How well do first-principles methods describe Ba3Tb2O5Cl2 (I4/mmm)?

### Lattice constant a
| source | value | notes |
|---|---|---|
| DFT-PBEsol | 4.401 Å | calculated |
| expt. | 4.432 Å | single crystal, 200 K, single-crystal X-ray diffraction |

### Lattice constant c
| source | value | notes |
|---|---|---|
| DFT-PBEsol | 24.7 Å | calculated |
| expt. | 24.765 Å | single crystal, 200 K, single-crystal X-ray diffraction |